{"formula": "Zr2TiSiO8", "sg": "Cmmm", "case": "-3% [100] uniaxial strain, lateral dimensions fixed", "xc": "DFT-PBE", "hole effective mass (harmonic mean over directions) [m_0]": 1.962, "E(ε) − E(0) [meV per atom]": 14.64, "σ (uniaxial, tension positive) [GPa]": -14.53}
{"formula": "YGe2SbTe5", "sg": "P3m1", "case": "[0001] axis strained uniaxially by +1.6%", "xc": "rev-vdW-DF2", "E(ε) − E(0) [meV per atom]": 1.197, "σ (uniaxial, tension positive) [GPa]": 0.799}
{"formula": "hafnium ditelluride", "sg": "P-3m1", "case": "[1-100] axis strained uniaxially by -1.5%", "xc": "r²SCAN+rVV10", "remark": "without LO-TO splitting", "highest optical phonon frequency at Γ [cm^-1]": 183}
{"formula": "Ni3Ag2CuSn2", "sg": "Pmm2", "case": "+1% (001) biaxial strain", "xc": "DFT-r2SCAN", "unit-cell parameter a [Å]": 4.214, "lattice constant b [Å]": 4.270, "unit cell dimension c [Å]": 6.587, "ρ_calc [g/cc]": 9.707, "⟨dNN⟩ [Å]": 2.608, "minimum first-shell coordination distance d_min of Ag [Å]": 2.703}
{"formula": "barium manganate(V)", "sg": "R-3m", "xc": "DFT-PBEsol", "ΔEf [eV/atom]": -2.42}
{"formula": "titania-II", "sg": "Pbcn", "xc": "rigid-ion Morse (force field)", "volume [Å3/atom]": 10.4, "experiment": "TiO2 (P42/mnm): volume 10.39 Å³/atom (300 K, diffraction)"}
{"formula": "MgSn3", "sg": "P63/mmc", "xc": "DFT-PBEsol", "volume [Å3/atom]": 25.3}
{"formula": "CdZnSn2O6", "sg": "R3", "case": "-2.4% (0001) biaxial strain", "xc": "DFT-PBE", "electron effective mass [m_0]": 0.18}